Calculated properties

According to HSE06@PBE, alpha-quartz SiO2 (P3221) (+2.4% uniaxial strain along [0001]) has a calculated E_gap of 7.61 eV. Experiment gives unstrained SiO2 (quartz, P3121) a band gap of 9.0 eV (approximate). At the PET-MAD-S 1.6 (machine-learned potential) level, cubic platinum monogermanide (F4̄3m, no. 216) shows an atomic volume of 21.6 Å3/atom. As measured, PtGe (Pnma) has a volume of 16.14 Å³/atom (diffraction). At the PET-OMat-S (machine-learned potential) level, trigonal Tl₄Ga₄SSe₇ (P3m1, no. 156) (remark: doubtful: it includes the strain energy of another functional's geometry) shows an E_form of -0.32 eV/atom. At the PBE0 level, tetragonal thorium oxide selenide (P4/nmm, no. 129) shows a calculated lowest direct band-gap energy E_dir of 2.151 eV. In experiments on it, the band gap is 1.65 eV (single crystal, single-crystal optical absorption). At the DFT (r2SCAN) level, rock-salt PbSe (Fm-3m) (at 4 GPa) shows a lattice constant a of 6.043 angstrom, a ρ_calc of 8.616 g/cc, an average nearest-neighbor distance of 3.021 angstrom, a shortest Pb–neighbor distance in the first coordination shell of 3.021 angstrom, a longest Pb–neighbour distance in the first coordination sphere of 3.021 angstrom and a change in cell volume of -6.462 %. Experiment gives PbSe (clausthalite, Fm-3m) at ambient pressure a density of 8.1 g/cm³ (288 K). Experiment gives PbSe (rock salt, Fm-3m) at ambient pressure a = 6.14 Å (298 K). At the DFT (r2SCAN) level, stannite-type copper zinc tin selenide (uniaxial strain ε = -0.8% along [100]) shows a c-axis lattice parameter of 11.45 angstrom, a ρ_calc of 5.641 g/cc, an average nearest-neighbor distance of 2.437 angstrom, a shortest Se–neighbor distance in the first coordination shell of 2.407 angstrom, a longest Se–neighbour distance in the first coordination sphere of 2.584 angstrom and a mean ε_trans of 0.313 %. As measured, unstrained Cu2ZnSnSe4 (I-42m) has a = 5.688, c = 11.401 Å (powder XRD). As measured, unstrained Cu2ZnSnSe4 (stannite, I-42m) has a density of 5.675 g/cm³ (300 K, X-ray). At the DFT (r2SCAN) level, tetragonal Na₂Au (I4/mcm, no. 140) shows an E_form of -0.28 eV/atom. According to optB88-vdW, tetragonal Pb₃Sn₂O₇ (I4/mmm, no. 139) (under 10 GPa pressure) has an atomic volume of 14.2 Å3/atom. According to PET-MAD-S 1.6 (machine-learned potential), trigonal CuZnS₂ (P3m1, no. 156) (biaxial ε_∥ = +3%, (0001) plane) has an energy difference ΔE with respect to the unstrained lattice of 12.64 meV atom⁻¹ and a mean in-plane normal stress in the tension-positive convention of 3.494 GPa. According to MACE-MPA-0+D3(BJ) (machine-learned potential), rhombohedral BaSrHf₂O₆ (R3m, no. 160) (remark: doubtful) has a minimum optical phonon frequency ω_min at the Γ point (imaginary modes negative) of -126.6 cm-1. At the DFT-PBEsol level, tetragonal caesium silver antimony bromide (P4/mmm, no. 123) (P4/mmm-ordered, unlike-pair fraction 67%) shows a ρ_calc of 4.744 g/cc and an average nearest-neighbor distance of 2.995 angstrom. According to DFT-PBE, monoclinic MoReC₂Te₂ (P2/m, no. 10) has a density of states N(E) averaged over approximately E_F ± 0.2 eV of 0.473 states/eV per atom, a polycrystalline shear modulus in the Voigt-Reuss-Hill approximation of 67.51 GPa and an E_VRH of 175.0 GPa.